Calculated properties

trigonal WMoSe₃Te (P3m1, #156) by HSE03 (remark: doubtful: the step to a band edge, which was taken from another method's bands, may not hold here) -> theoretical widest gap near the Fermi level 1.024 eV, theoretical gap between filled and empty levels 1.024 eV
Rh2CoNiTiAl3 (Amm2) by DFT (LDA) (remark: doubtful: it includes the strain energy of another functional's geometry) -> energy of mixing from Rh2CoNiAl4 and Rh2CoNiTi4 in the P4/mmm structure -30.40 meV/atom
tetragonal lutetium nickel borocarbide (LuNi₂B₂C) (I4/mmm, #139), (1 0 0) surface plane, film 3.5 angstroms in thickness by DFT (PBE) -> surface energy 2.12 J/m2
MnS2 (Pa-3), (001) surface, 5.5 Å film by DFT (PBE) -> mean distance to the nearest neighbour 2.247 Å, distance between the film's outermost nuclei 4.349 Å, shortest distance between two atoms 2.237 Å
TaNb3N4 (Pmm2) by DFT (LDA) -> bulk modulus 360 GPa
orthorhombic copper gallium sulfide (CuGaS₂) (Pmn2₁, #31), (1 0 0) surface plane, film 7.5 angstroms in thickness by r2SCAN+D3(BJ)-ATM -> ionization potential 5.48 eV
trigonal Cd₃SSeTe (P3m1, #156), neutral Se-on-S antisite (SeS) (site 2 of 2), calculated in a cell of 36 atoms by DFT (PBE) -> mean outward shift of the defect site's first shell of neighbours 0.088 Å, largest shift of a host atom 0.096 Å
SnSeO₄, two-dimensional structure by optB88-vdW -> theoretical band gap 3.43 eV
monoclinic VMoGe₄ (P2₁/m, #11) by DFT (PBE) -> volume 15.8 Å³/atom
monoclinic zirconium titanate (ZrTiO₄) (C2/m, #12), (1 0 0) surface plane, film 10.3 angstroms in thickness by DFT (PBEsol) (remark: doubtful: it includes the strain energy of another functional's geometry) -> surface energy 1.28 J/m2
Cu2O (Pn-3m), neutral O interstitial, 24-atom cell, O-rich by DFT (PBEsol) -> formation energy 0.39 eV
Y2ScInN4 (R-3m), neutral Sc vacancy, 32-atom cell by DFT (PBE) -> mean outward shift of the defect site's first shell of neighbours 0.161 Å, largest shift of a host atom 0.162 Å
(112̄0) hexagonal BaSn₅ surface (P6/mmm, #191), film 8.0 angstroms in thickness by DFT (LDA) -> theoretical band gap 0.00 eV [measured: bulk BaSn5 (P6/mmm): band gap = 0 eV (a metal, no gap)]
monoclinic MgZnO₂ (C2/m, #12), neutral O vacancy (VO) (next to 4 Mg and 2 Zn), calculated in a cell of 24 atoms by HSE06@PBE -> theoretical widest gap near the Fermi level 2.289 eV, theoretical gap between filled and empty levels 2.289 eV [measured: MgZnO2 (alloy, P63mc): band gap = 4.5 eV (film)]
orthorhombic AsSbSe₃ (Pnma, #62), neutral As vacancy (VAs), 40-atom supercell, elemental reference states by DFT (LDA) (remark: doubtful: it includes the strain energy of another functional's geometry) -> formation energy 2.40 eV
germanium monosulfide (GeS), Sb substituting for S (SbS) in a sheet, 25% Sb doping by DFT (r2SCAN) -> work function 4.34 eV
(0 0 1) tetragonal In₃GaBi₄ surface (I4̄2m, #121), film 4.9 angstroms in thickness by optB88-vdW -> theoretical band gap 0.00 eV
monoclinic PdTa₂S₄Se₂ (Cm, #8), two-dimensional structure, N = 2 layers by DFT (PBEsol) (remark: doubtful) -> work function 5.43 eV
Cr2SbTe (P-6m2), (11-20) surface, 8.0 Å film by DFT (r2SCAN) -> magnetic moment 1.75 μB/atom
monoclinic Y₂GeSiO₇ (Cm, #8), neutral Y vacancy (VY), 33-atom supercell, elemental reference states by DFT (PBE) (remark: doubtful: it includes the strain energy of another functional's geometry) -> formation energy 14.51 eV
(0 1 0) orthorhombic TiGeO₄ surface (Cmmm, #65), film 6.4 angstroms in thickness by DFT (LDA) -> ionization potential 8.03 eV
(0 0 1) tetragonal TiAu₂ surface (I4/mmm, #139), film 16.9 angstroms in thickness by AM05 -> theoretical band gap 0.00 eV
manganese aluminate spinel (Fd3̄m, #227), Bi substituting for Mn (BiMn), 1/8 substitution by DFT (r2SCAN) -> net spin moment of the cell 4 μB, largest spin moment on one atom 3.935 μB
trigonal Pd₂Te₂SeS (P3m1, #156), N substituting for Se (NSe) (site 2 of 2), 1/6 substitution by PBE+D3(BJ) -> substitution energy 3.70 eV
monoclinic In₃GaTe₂Se₂ (Cm, #8), two-dimensional structure, 1-layer slab by hybrid DFT (HSE06) -> theoretical band gap 2.04 eV
molybdenum trioxide-II, two-dimensional structure, N = 2 layers by vdW-DF-cx -> electron affinity 6.71 eV [measured: MoO3 (Pnma): electron affinity = 6.4 eV]
orthorhombic Sn₂GeSiO₈ (Imm2, #44), In substituting for Sn (InSn) (site 1 of 2), 1/8 substitution by DFT (PBEsol) -> theoretical widest gap near the Fermi level 1.707 eV, theoretical gap between filled and empty levels 0.000 eV
monoclinic Ru₂GaP (P2₁, #4) by DFT (PBE) (remark: without LO-TO splitting) -> highest zone-center phonon 427 cm-1
orthorhombic tantalum pentoxide (Ta₂O₅) (Cmmm, #65), (0 1 0) surface plane, film 19.7 angstroms in thickness by PBE0@PBE -> ionization potential 7.24 eV
Hg3ZnTe4 (P-43m), Bi substituting for Te, 1 in 16 by DFT (PBEsol) (remark: doubtful) -> substitution energy 1.18 eV
(1 0 0) orthorhombic InGaN₂ surface (Pmn2₁, #31), film 6.7 angstroms in thickness by DFT (PBEsol) -> theoretical smallest direct gap 0.974 eV [measured: In0.5Ga0.5N (alloy, wurtzite, P63mc): band gap = 1.75 eV (film, 295 K, optical absorption)]
(1 1 0) B2 CoTi surface, film 10.5 angstroms in thickness by DFT (PBE) -> magnetic moment 0.16 μB/atom